## Rb4OBr2 (I4/mmm)
DFT-HSE06 results
computed band gap: 1.71 eV

## ordered Zr0.5Ti0.5O2 (I4_1/a)
DFT-HSE06 results
computed band gap: 4.89 eV
experiment: Zr0.5Ti0.5O2 (alloy, Pbcn): band gap = 3.65 eV (diffuse reflectance at room temperature)